First-principles data

Within DFT-HSE06, an indium–phosphorus divacancy (V(In)–V(P)) in zinc blende InP (remark: v_In(0) can rearrange into a lower defect; the host may rearrange around v_In(0); v_In can rearrange into a lower defect) is found to have a binding energy of the complex for V(In)⁰ + V(P)⁺¹ → (V(In)–V(P))⁺¹ (energy released on pairing) of 2.05 eV.
Within r2SCAN+rVV10 with HSE06 band edges, Pb-site Tb in α-PbO [P4/nmm] (remark: further charges may be stable) is found to have a non-4f unpaired-electron count for net charge +1 of 0.00 and a non-4f unpaired-electron count for net charge 0 of 1.
the Sn₄(C₂O₄)(PO₄)₂ (010) surface [P2₁/c] (terminated by O (out of CO), with Sn, O (out of SnO), O, P, O, Sn (out of SnO), C (out of CO), 4 O, CO, Sn, SnO, O, O, P, P, O, O, SnO, Sn, CO and 4 O beneath, from the bulk band edges) was studied in DFT-HSE06, where its E_vac − E_CBM equals 3.21 eV.
Within r2SCAN with HSE06 band edges, Ca-site La in CaGe(BO₃)₂ [R3̄] is found to have a number of unpaired electrons per defect of charge +1 of 0.00, a number of unpaired electrons per defect of charge 0 of 1 and a number of unpaired electrons per defect of charge -1 of 0.00.
Within DFT-HSE06, the SnO (010) surface [Pca2₁] (Sn-terminated, with O beneath, from the bulk band edges) is found to have an E_vac − E_CBM of 2.91 eV. In the lab, SnO (P4/nmm) shows an electron affinity of 3.8 eV (printed film about 4 nm thick, UPS).
An isolated Ta impurity in Mn₂Co₂Al₇ [C2/m] was studied in DFT-r2SCAN (remark: it replaces Co), where its enthalpy of solution at saturation equals 1.13 eV, its ΔV equals 10.3 Å³ per solute atom and its impurity moment μ_imp equals 0.5 Bohr magnetons.
the TbIr₄B₄ (001) surface [P4₂/n] (Ir₂B₂-terminated, with Tb beneath) was studied in DFT-r2SCAN, where its directionally averaged tensile surface stress equals 3.5 N/m.
Within r2SCAN+rVV10 with HSE06 band edges, P-site C in Zn₂Sn₂As₃P [C2] (optimal growth conditions for forming the defect) is found to have a formation energy at the VBM for charge state 0 of 2.66 eV and a formation energy at the VBM for charge state -1 of 2.68 eV.
Si-site Al in BaSi₆ON₈ [Imm2] (crystallographic site 4d, (x, y, z) = (0, 0.34, 0.46)) was studied in r2SCAN with HSE06 band edges (remark: further charges may be stable), where its (−1/0) acceptor level above the valence band equals 0.90 eV and its (−1/0) acceptor level below the conduction band equals 4.73 eV.
Within DFT-r2SCAN, the Mg₂GeS₄ (201) surface [Pnma] (terminated by S (out of 3 S), with half a layer of Mg, MgS, 2 S (out of 3 S) and Ge beneath, from the bulk band edges) is found to have an E_vac − E_CBM of 3.71 eV.
the CoNi₅ (100) surface [P4/mmm] (terminated by 2 Ni (out of 3 Ni), with CoNi₂ beneath and, on the other side, terminated by Ni (out of 3 Ni), with CoNi₂ beneath) was studied in DFT-r2SCAN, where its average surface energy of the two slab faces equals 2.56 J m-2 and its average of the principal surface stresses (mean of both faces, tension positive) equals 1.7 N/m.
the ZrNiAl-type LaPtSn (112̄1) surface (PtSn-terminated, with La beneath) was studied in DFT-r2SCAN, where its E_vac − E_F equals 3.89 eV.
Within DFT-r2SCAN, the lithium niobate-type MgTiO₃ (112̄0) surface (O-terminated, with O and O beneath) is found to have an offset of occupied surface levels above the VB edge of 0.36 eV and a directionally averaged tensile surface stress of 0.8 N/m.
Within r2SCAN with HSE06 band edges, an O-site vacancy in double perovskite La₂MgPtO₆ (site multiplicity 4, Wyckoff letter e, coordinates 0.34 0.21 0.04) (remark: further charges may be stable) is found to have a number of unpaired electrons per defect of charge +2 of 0.00, a number of unpaired electrons per defect of charge +1 of 1 and a number of unpaired electrons per defect of charge 0 of 0.00.
Within r2SCAN with HSE06 band edges, a S-on-Zn antisite defect in ZnSc₂S₄ [Fd3̄m] (remark: further charges may be stable) is found to have a number of unpaired electrons per defect of charge +2 of 0.00, a number of unpaired electrons per defect of charge +1 of 1 and a number of unpaired electrons per defect of charge 0 of 0.00.
GdIr2 [Fd-3m] was studied in DFT-r2SCAN, where its volume equals 18.0 Å3/atom. In the lab, it shows a volume of 17.93 Å³/atom (diffraction).
C-site Al in LiCa₂C₃H [P4/mbm] (4g (0.36, 0.86, 0), in the defect's most favourable growth limit) was studied in r2SCAN with HSE06 band edges, where its formation energy at the VBM for charge state -1 equals 4.54 eV.
Interstitial Ga in BaGaF₅ [P2₁2₁2₁] was studied in r2SCAN with HSE06 band edges (remark: further charges may be stable), where its number of unpaired electrons per defect of charge +3 equals 0.00, its number of unpaired electrons per defect of charge +2 equals 1 and its number of unpaired electrons per defect of charge +1 equals 0.00.
Within r2SCAN+rVV10, the Ag₂CdGeTeSe₃ (110) surface [Cm] (terminated by half a layer of Se, with Cd beneath, from the bulk band edges) is found to have an E_vac − E_CBM of 5.17 eV.
Mg on Al's site in AlPS4 [P-42c] was studied in r2SCAN+rVV10 with HSE06 band edges, where its number of unpaired electrons per defect of charge +1 equals 0.00, its number of unpaired electrons per defect of charge 0 equals 1 and its number of unpaired electrons per defect of charge -1 equals 0.00.
Te-site Sb in pyrite-type RuTe₂ was studied in r2SCAN with HSE06 band edges, where its (−1/0) acceptor level above the valence band equals 0.03 eV and its (−1/0) acceptor level below the conduction band equals 0.71 eV.
Interstitial O in TbTaO4 [C2/c] was studied in r2SCAN with HSE06 band edges (remark: 4f levels left out), where its (+1/+2) double donor level above the valence band equals 0.68 eV, its (+1/+2) double donor level below the conduction band equals 5.02 eV, its (0/+1) donor level above the valence band equals 0.87 eV, its (0/+1) donor level below the conduction band equals 4.83 eV, its (−2/0) transition level above the valence band equals 2.74 eV and its (−2/0) transition level below the conduction band equals 2.97 eV.
O-site Cl in Bi₂(SeO₃)₃ [P2₁/c] (4e position (0.06, 0.05, 0.43), grown under conditions most conducive to this defect) was studied in r2SCAN with HSE06 band edges, where its formation energy at the VBM for charge state +1 equals -1.06 eV, its formation energy at the VBM for charge state 0 equals 1.47 eV and its formation energy at the VBM for charge state -1 equals 4.41 eV.
A neutral S-site vacancy in roquesite (CuInS₂) (sulfur-rich environment) was studied in DFT-r2SCAN, where its formation enthalpy equals 2.16 eV.